Simulation summary

Compound, Symmetry, System, Theory, Remark, Result, measured
SrPd5Ge2 (strontium palladium germanide), #71, +1.2% biaxial strain in the (001) plane, PET-OMat-S (machine-learned potential), -, strain energy 2.511 meV per atom; half-trace of the in-plane stress tensor (compression negative) 1.821 GPa, -
intermetallic FeRh2Al3, #123, -, optB88-vdW, "doubtful: the average over energy may be far from the value at the Fermi level itself, and can even change the other way", electronic density of states near the Fermi level (within about 0.2 eV) 0.511 states/eV per atom, -
GeO4Si, #4, -, rigid-ion Morse (force field), -, volume 17.7 Å3/atom, -
BTO (BaTiO3), #38, -, PBEsol, -, volume 12.7 Å3/atom, volume = 12.85 Å³/atom (diffraction)